{"formula": "orthorhombic Cr3GeC", "sg": "Cmcm, #63", "xc": "r2SCAN", "atomic volume [Å^3/atom]": 12}
{"formula": "A15 Nb3Rh", "xc": "r2SCAN", "atomic volume [Å^3/atom]": 17, "expt.": "volume 16.73 Å³/atom (diffraction)"}
{"formula": "ZnGeN2", "sg": "I-42d", "xc": "r2SCAN", "atomic volume [Å^3/atom]": 11, "expt.": "ZnGeN2 (Pna21): volume 11.40 Å³/atom (diffraction)"}
{"formula": "orthorhombic KLiZrSe3", "sg": "Cmcm, #63", "xc": "HSE06", "atomic volume [Å^3/atom]": 25}
{"formula": "tetragonal Sc2IrO6", "sg": "P42/mnm, #136", "xc": "r2SCAN", "atomic volume [Å^3/atom]": 12}
{"formula": "trigonal Li3TbAs2", "sg": "P-3m1, #164", "xc": "r2SCAN", "atomic volume [Å^3/atom]": 18}
{"formula": "monoclinic dicopper tin trisulfide", "xc": "r2SCAN+rVV10", "atomic volume [Å^3/atom]": 20, "expt.": "volume 20.11 Å³/atom (diffraction)"}
{"formula": "orthorhombic Ni8GeSi2", "sg": "Immm, #71", "xc": "r2SCAN", "atomic volume [Å^3/atom]": 11}